We ran DFT-r2SCAN on Al2LaLuO6 (#6) and found that its mean distance from the Al site to its first shell of neighbours is 2.030 Å.
We ran DFT-PBE on CoNiPt2 (#65) (+0.75% biaxial strain in the (100) plane) (remark: not the ground state) and found that its magnetic moment is 0.00 μB per atom.
We ran DFT-PBE on purple plague (Al2Au) (#225) and found that its volume is 18.6 Å³ per atom. In the lab, it shows a volume of 18.00 Å³/atom (diffraction).
We ran DFT-PBEsol on GeSi3 (#156) (remark: doubtful: the gap is so narrow that the bands may be inverted) and found that its hole mass (harmonic mean over directions) is 0.204 m_e.